Simulation summary

Experimentally, FeWO4 (P2/c) has a = 4.725, b = 5.696, c = 4.95 Å (neutron powder diffraction, on the paper's own axes). With r²SCAN+rVV10, we obtain for ferberite (iron tungstate) a lattice constant a of 4.663 Å, a lattice constant b of 5.684 Å, a lattice constant c of 4.930 Å and a cell angle β of 89.38 degrees.
In the lab, Mn2SiO4 (Pnma) shows a shear modulus of 54.6 GPa (olivine, single crystal, 298 K, Hill average of single-crystal constants, resonance) and a Poisson's ratio of 0.314 (olivine, single crystal, 298 K, Hill average of single-crystal constants, resonance). With DFT (r2SCAN), we obtain for tephroite (manganese orthosilicate) an isotropic shear modulus of 51.1 GPa, an isotropic Poisson's ratio of 0.325, an elastic constant C11 of 162 GPa, an elastic constant C12 of 92.2 GPa, an elastic constant C13 of 87.2 GPa and an elastic constant C33 of 254 GPa.
Calculations on scheelite-type strontium molybdate (I4₁/a) with DFT (r2SCAN) yield a highest phonon at Γ with LO-TO splitting of 918 cm⁻¹.
In the lab, CuAlS2 (I-42d) shows a band gap of 3.5 eV (chalcopyrite, 298 K). With DFT-PBE, we obtain for chalcopyrite copper aluminum disulfide a calculated least direct gap of 1.65 eV.
Experimentally, ErVO4 (I41/amd) has a = 7.096, c = 6.273 Å (powder). With DFT (LDA), we obtain for ErVO4 (I41/amd) a lattice constant a of 6.974 Å and a lattice constant c of 6.136 Å.
Experiment gives YTaO4 (P2/c) a = 5.109, c = 5.296 Å (powder, synchrotron X-ray diffraction, on the paper's own axes). Calculations on M'-type yttrium tantalate with PBE+D3 yield a lattice constant a of 5.121 Å, a lattice constant b of 5.462 Å, a lattice constant c of 5.311 Å and a cell angle β of 96.53 degrees.
Calculations on scandium chloride (ScCl₃) (R-3) with PBE0 yield a calculated band gap of 6.3 eV.
In the lab, TiS3 (P21/m) shows a volume of 18.12 Å³/atom (293 K, diffraction). Calculations on titanium trisulfide (TiS₃) (P2₁/m) with HSE06+D3 yield a volume of 17 Å³ per atom.